DFT results

| Compound | Space group | System | Method | Remark | V/N [Å^3/atom] | observed |
|---|---|---|---|---|---|---|
| CdV2O4 | Cmcm | - | PET-OMat-S (machine-learned potential) | not the ground state; doubtful: it relaxed to a cell whose proportions differ from the given one's by over 8% | 11 | CdV2O4 (Fd-3m): volume 11.74 Å³/atom (diffraction) |
| CdMg4O5 | I4/mmm | - | MACE-MPA-0 (machine-learned potential) | - | 11 | - |
| isoferroplatinum (FePt3) | - | - | MEAM (force field) | not the ground state | 14 | volume 14.42 Å³/atom (diffraction) |
| Cd4ZnSe5 | R-3m | - | GGA-PBEsol | - | 22 | - |
| HfTiW2Si2 | Amm2 | - | HISS | - | 16 | - |
| Pb2Cd2S3Te | R3m | - | HSE | - | 32 | - |
| Ca2Al2O5 | Ima2 | at 8 GPa | GGA-PBEsol | - | 11 | - |
| Cr3Al4 | I4/mmm | - | PET-OMat-S (machine-learned potential) | - | 14 | - |
| Ta6WMo5 | Immm | - | HSEsol | - | 16 | - |
| Ta4VFe5 | P4/mmm | - | r²SCAN | doubtful | 14 | - |
| Hf4CN | I41md | - | MS0 | - | 16 | - |
| Ge4RuCo4Ni | P4/mmm | - | PET-OMat-S (machine-learned potential) | - | 12 | - |
| In4Ga3AlAs8 | P-4m2 | +1.5% [110] uniaxial strain | MACE-MPA-0 (machine-learned potential) | - | 27 | - |
| Rb2CaMgSb2 | I4mm | - | r²SCAN | - | 38 | - |
| CoNi2Zn | P4/mmm | - | r²SCAN | - | 11 | - |
| Cu2Ag6In | Immm | - | HSE | - | 17 | - |
| In2HfBr2I4 | C2/m | ε_biax = +1.5% in the (100) plane | r²SCAN | - | 39 | - |
| MnFe5Ga4 | P4/mmm | - | LDA | - | 11 | - |
| selenium | C2/c | - | PET-OMat-S+D3(BJ) (machine-learned potential) | - | 28 | Se (P21/c): volume 30.13 Å³/atom (diffraction) |
| NaTbTe2 | R-3m | - | MACE-MPA-0 (machine-learned potential) | - | 33 | - |
| sulfur dioxide | P42/mbc | - | rev-vdW-DF2 | - | 14 | SO2 (Aea2): volume 18.45 Å³/atom (143 K, diffraction) |
| Au2Cu3NiSn2 | Amm2 | - | MACE-MPA-0 (machine-learned potential) | - | 16 | - |
| C6H4N2Se | P21/c | 6 GPa | HSE06+D3(BJ) | - | 9 | C6H4N2Se (P21/c) at ambient pressure: volume 12.63 Å³/atom (291 K, diffraction) |
| LuIrAl | P-62m | - | PET-OMAD-S (machine-learned potential) | - | 18 | - |